First-principles data

When AsS2 (C2/m, no. 12) is calculated with HSE06+D3, the calculated band-gap energy is 1.60 eV.
We ran HSE06 hybrid DFT on NiIrGe2Si2 (R-3m, no. 166) and found that its calculated band-gap energy is 0.00 eV.
When Ni3Sr4As (Pmm2, no. 25) (constrained to the Sr4Ni3P lattice) is calculated with HSE06 hybrid DFT, the calculated band-gap energy is 0.00 eV.
We ran r2SCAN meta-GGA on LuCr2AlO6 (R3) (on the lattice of ScCr2AlO6) and found that its calculated band-gap energy is 2.43 eV.
We ran HSE06 hybrid DFT on Hg2Ge2SeO (P21/m, no. 11) and found that its calculated band-gap energy is 0.38 eV.
When Li2SrAsP (I4mm) is calculated with SCAN0, the calculated band-gap energy is 1.32 eV.
When C4H4TlI3N2 (P-1) (+1.5% uniaxial strain along [010], other dimensions held) is calculated with PBE0+SOC, the calculated band-gap energy is 3.41 eV.
When MgCa5Te5S (Cm, no. 8) is calculated with HSE06 hybrid DFT, the calculated band-gap energy is 2.40 eV.
When Ni5Nb2Ta2 (Immm, no. 71) (constrained to the Ta2Nb2Ir5 lattice) is calculated with DFT (PBEsol), the calculated band-gap energy is 0.00 eV.
We ran HISS on AlRh2Pt3 (Cmmm, no. 65) and found that its calculated band-gap energy is 0.00 eV.
Experiment gives unstrained Zn3V2O8 (Cmce) a band gap of 2.96 eV (powder, UV-vis absorption edge with integrating sphere). We ran r2SCAN meta-GGA on Zn3V2O8 (R-3m) (+1% biaxial strain in the (0001) plane) and found that its calculated band-gap energy is 3.08 eV.
We ran revM06 on Pt4Hf2Mg2SbAs3 (C2, no. 5) ((001) in-plane biaxial strain of -2.4%, no out-of-plane cell relaxation) (remark: doubtful) and found that its calculated band-gap energy is 0.93 eV.